Compound	Space group	Case	measured	Method	Remark	Volume [Å^3/atom]
monoclinic Si4Ge3Sn	Pm, monoclinic	-	-	r2SCAN	-	22.7
rhombohedral NbS2H	R3m, rhombohedral	-	-	PET-MAD-S 1.6+D3(BJ) (machine-learned potential)	-	15.4
orthorhombic Sc2SSe2	Immm, orthorhombic	under biaxial strain of +3% in the (001) plane	-	PET-OMat-S+D3(BJ) (machine-learned potential)	-	23.2
Ba6In2ON	Fm-3m	-	-	LDA	-	31.6
cubic FeGe	Pm-3m, cubic	-	FeGe (P213): volume = 12.89 Å³/atom (diffraction)	optB86b-vdW	-	12.1
AlNbO4	I-4m2	-1% biaxial strain in the (001) plane	-	SCAN	-	11.3
monoclinic In3GaTeSe3	Pm, monoclinic	-	-	PET-MAD-S 1.6 (machine-learned potential)	-	28.1
orthorhombic Rh3AsP	I212121, orthorhombic	under biaxial strain of +1.6% in the (100) plane	-	r2SCAN+rVV10+SOC	-	14.7
monoclinic Nb2O3	C2/c, monoclinic	-	-	LDA	-	11.2
tetragonal Ta2Co	I4/mcm, tetragonal	-	volume = 15.49 Å³/atom (diffraction)	r2SCAN	-	15.3
monoclinic AlScGe2O7	C2, monoclinic	-	-	PBEsol	-	11.3
orthorhombic Ca4NPTe	Cmcm, orthorhombic	-	-	LDA	-	23.0
Ti2Zr4N3	Cm	-	-	PET-OMAD-S (machine-learned potential)	-	14.3
orthorhombic InGaB2N4	Amm2, orthorhombic	-	-	PET-MAD-S 1.6 (machine-learned potential)	-	9.2
tetragonal TaCuGa2	P4/mmm, tetragonal	-	-	r2SCAN-L	-	14.7
monoclinic NbVCo10	C2/m, monoclinic	-	-	r2SCAN	doubtful	11.4